First-principles data

1. Si₃H₈* dissociation to SiH₃SiH₂* and SiH₃* on the mixed Ni/Si termination of NiSi(010) (b < a < c setting): RPBE//rev-vdW-DF2 (remark: an adsorbate has partly split) activation energy from the adsorbed reactant 0.84 eV
2. TiO₂ model cluster Ti(OH)₃-OTi(OH)₃ at the second transition state of its titanium–oxygen bond scission by HBr in aqueous medium, 3 further explicit waters, etchant at 1 mol/L, its parts already together, a path on which the metal first binds the new group; at this point: Ti-O breaks: B3LYP-D4/C-PCM Ti–O distance to the leaving group 3.152 angstrom, imaginary frequency (absolute value) 85 cm⁻¹
3. Ta atom inserted into amorphous Ta₂N, atom relaxed after insertion at the largest voids, unweighted mean over sites: DFT (r2SCAN) (remark: not checked against measurements; a learned potential made the glass; the glass settled further at some sites) solution energy relative to bulk Ta 0.11 eV
4. monoclinic (P21/c) ZrO2 with Sr on 3.12% of the cation sites and compensating vacancies on 1.56% of the O sites, stress-free, one quasi-random Zr31SrO63 cell: DFT (LDA) mean static dielectric constant at fixed strain 19.5, lowest principal clamped static permittivity ε^S 16.1, ε2^S (static, ε1^S ≤ ε2^S ≤ ε3^S, principal values) 20.4, largest principal low-frequency dielectric constant, clamped (fixed strain) 21.9
5. gaseous RhH(chd), name: (1,3-cyclohexadiene)hydridorhodium: ωB97M-V//ωB97X-D3(BJ) cation relaxation energy (E_rearranged − E_neutral geometry) -1.07 eV, anion energy change on optimisation from the neutral molecule's geometry -0.31 eV
6. Ga-substituted Ge (Fd-3m, dopant site fraction 3.12%, dopant density 1.4×10²¹ cm⁻³), neutral dopants on a regular lattice, r2SCAN cell of the dopant-free crystal, SOC off, L valley used for the CBM: TASK on r2SCAN geometries (remark: not checked against measurements) energy difference between the valence band edge and the Fermi level (Ev − EF) 0.529 eV, conduction band minimum relative to the Fermi level 1.282 eV
7. extra O atom at an interstitial site near the amorphous SiO₂/amorphous InGaZnO₄ interface, at a depth of 3.0 Å in amorphous InGaZnO₄ from interface 2, bonded to 1 In + 1 O for q = +1 and to 3 In for q = -2: hybrid DFT (HSE06) (remark: one site in one model; shallow levels aren't counted; includes a wider rearrangement of the stack; its depth differs with its charge) preferred charge state for a Fermi level at the valence band top of amorphous InGaZnO₄ 1 e, charge state of lowest formation energy at the conduction band minimum of amorphous InGaZnO₄ -2 e
8. amorphous SiO₂ surface with an OH density of 4.1 nm⁻², reaction O-[C4H12NSi]* + HfI4 → O-HfI3* + [C4H12NSi]I at a full inhibitor layer of bis(dimethylamino)dimethylsilane (bound by SiMe2(NMe2)2 + H* → SiC4H12N* + C2H7N; 2.1 per nm²), less one molecule per cell,, 1.45 nm² surface unit cell, gas-phase pressure of 10 Pa: transition-state theory on HSE06-D3(BJ)//r2SCAN+rVV10 (remark: not checked against measurements; one patch of a glass that a learned potential made; the reference layer relaxed to a lower form; the slab has a lower form; with estimated vibrations) log10 of the rate constant from the adsorbed state in s⁻¹ at 250 °C -4.2
9. the gas-phase dissociative ionization e⁻ + CF3C≡CF → CF3CC + F⁺ + 2 e⁻, parent molecule: tetrafluoropropyne: B2GP-PLYP-D3(BJ)//ωB97X-D3(BJ) (remark: this method's mean absolute error is over its lab check's limit) thermochemical threshold Eth(0 K) 23.07 eV
10. Sn→Al substitution (Sn in place of Al) at the Σ3 (112)[11̄0] symmetric tilt GB in CsCl-structure RuAl, on the Al site under the strongest compression, 1 solute/0.87 nm²: DFT (r2SCAN) (remark: not checked against measurements; the host has moments that may be an artifact) solute segregation energy, referenced to a substitutional site in bulk RuAl (negative values favour segregation) 0.04 eV
11. amorphous In-Ga oxide (In:Ga = 1:1), In atom (bonded to 6 O at 2.17 to 2.24 Å), defect-free, quenched sample 3: HSE06 on r2SCAN geometries (remark: such values missed their lab check, which had only other elements; a learned potential made the glass; the sign means little, as η is near 1) ¹¹⁵In quadrupolar coupling constant C_Q -148 MHz
12. gaseous GaMe2(NC4H8), name: dimethyl(pyrrolidino)gallium: B2GP-PLYP-D3(BJ)//ωB97X-D3(BJ) (remark: not checked against measurements) adiabatic ionization energy (AIE) 7.18 eV
13. alpha-Ga₂O₃: DFT-PBEsol a-axis lattice constant 5.004 angstrom, c-axis length 13.452 angstrom [experiment: a = 4.982, c = 13.433 Å (powder)]
14. amorphous InGaZnO4, O atom (bonded to 1 In, 1 Ga and 2 Zn; 3.32 Å from the defect) at an O vacancy (charge 0; the missing O was bonded to 1 In and 3 Zn; nearest metals Zn at 1.7 Å, Zn at 1.9 Å, In at 2.0 Å, Zn at 2.5 Å and Ga at 3.5 Å): HSE06 on r2SCAN geometries (remark: such values missed their lab check; a learned potential made the glass; it may ionize in a larger cell) ¹⁷O quadrupolar coupling constant C_Q -2.39 MHz
15. clean Ru(0001) surface, surface Ru atom (bonded to H and 9 Ru, and to C of the adsorbate; level with the adsorbate-free surface's top heavy atom) beside reacted thiophene (rearranged), adsorption density 0.99 nm⁻²: RPBE ΔSCF on r2SCAN+rVV10 geometries (remark: its lab check passed, but had no case like this; other products may be lower) BE(Ru 3d5/2) relative to the Fermi edge with single-line experimental calibration 279.81 eV, binding energy offset of the ruthenium 3d5/2 photoemission peak from the substrate's own peak -0.18 eV
16. aqueous oxidation of the Si-Si bond of Si(OSiH3)(SiH3)2-SiH3 (a cluster model of silicon under its native oxide) by HO2⁻, stepwise oxidation mechanism, 3 additional explicit waters, etchant concentration 1 mol/L: ωB97M-V/SMD//B3LYP-D4 (remark: this method missed its lab check; the change with temperature is unreliable; rough, as its top isn't a saddle) activation free energy at 80 °C (largest rise from the reactants or any earlier minimum) 31.2 kJ/mol, log10 of the pseudo-first-order Eyring rate constant per bond in s⁻¹ at 80 °C and 1 mol/L etchant 8.3